Neutral Va_Zr in trigonal HfZrTiN₃ (P3m1) (24-atom cell, from the pure elements) was studied in MACE-MPA-0 (machine-learned potential), where its formation energy E_f equals 2.65 eV.
Within WC, the (111) surface of PtCu3 (Pm-3m) (10.8 Å film) (remark: doubtful) is found to have an electronic DOS in a window of about ±0.2 eV centered on the Fermi energy of 0.407 states/eV per atom.
Within rev-vdW-DF2, a neutral Mo-on-Se antisite (site 1 of 3) in TaMoSe3Te (P3m1) (24-atom cell) is found to have an electronic DOS in a window of about ±0.4 eV centered on the Fermi energy of 0.304 states/eV per atom.
monoclinic Nb₂WMo₂ (110) (C2/m) (8.5 Å film) was studied in LDA, where its electronic DOS in a window of about ±0.2 eV centered on the Fermi energy equals 0.816 states/eV per atom.
tetragonal ordered Sn₀.₅Ge₀.₅O₂ (110) (I4₁md) (9.4 Å film) was studied in r²SCAN (remark: doubtful: it includes the strain energy of another functional's geometry), where its surface energy σ equals 1.24 J m⁻².
The (100) surface of Si2CN4 (Aea2) (13.8 Å film) was studied in LDA (remark: doubtful: it includes the strain energy of another functional's geometry), where its surface energy σ equals 1.49 J m⁻².
Within PBE, a neutral Ca vacancy in CaNi2Si2 (I4/mmm) (25-atom cell) is found to have an average outward movement of the atoms coordinating the defect site of -0.009 Å and a largest displacement magnitude among host-lattice atoms of 0.032 Å.
Within vdW-DF-cx, a sheet of BeSiCS (remark: doubtful) is found to have a CBM depth below vacuum of 4.50 eV.
Within HSE06@PBE, orthorhombic tantala (010) (Cmmm) (6.6 Å film) is found to have a CBM depth below vacuum of 3.12 eV. Experiment gives Ta2O5 (phase not stated) an electron affinity of 3.3 eV.
orthorhombic Co₄Pt₃Cu₅ (Pmm2) was studied in r²SCAN, where its electronic DOS in a window of about ±0.4 eV centered on the Fermi energy equals 0.689 states/eV per atom, its spin polarization P close to the Fermi level equals -48.76 % and its maximum site-projected spin moment equals 2.121 μB.
Within MACE-MPA-0 (machine-learned potential), Pb2Si2Ge3C (Fmm2) is found to have an average volume per atom of 22.7 Å3/atom.
Within PBE, rhombohedral InAlSbBi (112̄0) (R3m) (6.9 Å film) is found to have an E_vac − E_VBM of 4.54 eV.
Within PBE, monoclinic ordered In₀.₅Ga₀.₅As (010) (Cm) (10.5 Å film) is found to have a surface energy σ of 0.48 J m⁻².
Within PET-OMAD-S (machine-learned potential), rhombohedral ordered Ga₀.₅Al₀.₅Sb (112̄0) (R3m) (6.6 Å film) is found to have a surface energy σ of 0.57 J m⁻².
Within MACE-MPA-0 (machine-learned potential), Sb substituting for Si in Ge2SiC (P-4m2) (1 in 8) (remark: doubtful: it relaxed to a cell whose proportions differ from the given one's by over 8%) is found to have an energy of substitution of 0.61 eV.
Within PBE, a (110) slab of diaspore (HAlO₂) (4.1 Å film) is found to have a surface energy σ of 1.10 J m⁻². In the lab, HAlO2 (boehmite, Cmcm) shows a mean surface energy of 0.5 J/m².
antiperovskite Gd₃AlC was studied in LAK, where its calculated electronic band gap equals 0.00 eV.
Neutral C_N in rhombohedral Hf₂Zr₂C₃N (R3m) (32-atom cell, from the pure elements) was studied in PET-MAD-S 1.6 (machine-learned potential), where its formation energy E_f equals 1.98 eV.
Within PET-OMat-S (machine-learned potential), rhombohedral iron(III) oxide (101̄1) (R3̄c) (7.8 Å film) is found to have a surface energy σ of 1.36 J m⁻². When Fe2O3 (haematite, R-3c) is measured, the mean surface energy is 1.357 J/m² (surface free energy in vacuo).
2H-WS2 (P63/mmc) (under +2% of biaxial strain in the (0001) plane) was studied in r²SCAN, where its calculated widest DOS gap near the Fermi level EF equals 0.919 eV and its calculated HOMO-LUMO gap equals 0.919 eV. In experiments on WS2 (layered van der Waals crystal, P63/mmc), the band gap is 1.4 eV (300 K, ionic liquid-gated ambipolar transistor transfer curves).
B_Ge in cubic Si₄GeC₃ (P4̄3m) (1 in 4) was studied in PBEsol (remark: doubtful), where its electronic DOS in a window of about ±0.4 eV centered on the Fermi energy equals 0.176 states/eV per atom.
Within PBEsol0, Fe_Ga in trigonal gallium arsenide (P3m1) (1 in 18) (remark: doubtful: the step to a band edge, which was taken from another method's bands, may not hold here) is found to have a calculated widest DOS gap near the Fermi level EF of 1.161 eV and a calculated HOMO-LUMO gap of 1.161 eV. Experiment gives undoped GaAs (zincblende, F-43m) a band gap of 1.42 eV (300 K, spectroscopic ellipsometry).
Within r²SCAN, a (10-10) film of MnPdGe (about 10 Å thick) is found to have a net magnetic moment μ of 1.26 μB per atom.
trigonal PtSTe (112̄0) (P3m1) (7.7 Å film) was studied in PBE, where its surface energy σ equals 0.80 J m⁻².
cubic thorium monoantimonide (001) (Fm3̄m) (18.9 Å film) was studied in r2SCAN+rVV10, where its surface energy σ equals 0.82 J m⁻².
monoclinic Sc₂AlN₃ (C2/m) was studied in PBEsol, where its enthalpy of formation equals -1.74 eV per atom.
Within HSE06@PBE, chalcopyrite silver thiogallate (110) (10.0 Å film) is found to have a calculated min. direct gap of 2.827 eV. In experiments on bulk AgGaS2 (chalcopyrite, I-42d), the band gap is 2.75 eV.
Neutral Va_Ge (next to 1 Ge and 3 Si) in monoclinic ordered Ge₀.₃₇₅Si₀.₆₂₅ (Cm) (32-atom cell) was studied in PBE, where its calculated HOMO-LUMO gap equals 0.000 eV.
FeCo2Ni2 (I4/mmm) was studied in PBE, where its calculated electronic band gap equals 0.00 eV.
Within PBEsol, cubic SeS₃ (Im3̄m) is found to have an average volume per atom of 17.8 Å3/atom.
A neutral Si vacancy in SiGe (P3m1) (36-atom cell) was studied in PBEsol, where its average outward movement of the atoms coordinating the defect site equals -0.234 Å and its largest displacement magnitude among host-lattice atoms equals 0.282 Å.
ThCr2Si2-type SrCo₂P₂ (101) (7.1 Å film) was studied in PBEsol, where its electronic DOS in a window of about ±0.2 eV centered on the Fermi energy equals 0.515 states/eV per atom.